compound; space group; system; theory; remark; result; measured
MoCu3; Pmmn; -; r²SCAN; -; formation energy 0.36 eV per atom; -
scheelite lutetium vanadate; -; -; HSE03; -; calculated band gap 3.84 eV; LuVO4 (I41/amd): optical gap 3.76 eV (at an unstated temperature, by optical absorption, on a single crystal)
PtNiF₆; R3̄, #148; -; optPBE-vdW; -; volume 12.2 Å³ per atom; volume 12.00 Å³/atom (diffraction)
TaRh; Cmcm; -; MACE-MPA-0 (machine-learned potential); without LO-TO splitting; highest zone-center phonon 172 cm⁻¹; -
Al₂AuNi; P3m1, #156; -; HSE; -; calculated band gap 0.00 eV; -
Al₅PtTi₂; Cmmm, #65; -; r²SCAN; -; "lattice constant a 7.673 Å; lattice constant b 8.020 Å; lattice constant c 3.948 Å; density 5.820 g/cm³; mean distance to the nearest neighbour 2.691 Å"; -
PtNiRu₂O₈; Immm, #71; at the lattice parameters of Ru₂PdPtO₈; HSE; -; magnetic moment 0.17 μB per atom; -
AlZnCa₂; Cmcm, #63; -; HSE; -; density of states within about 0.2 eV of the Fermi level 0.504 states/eV per atom; -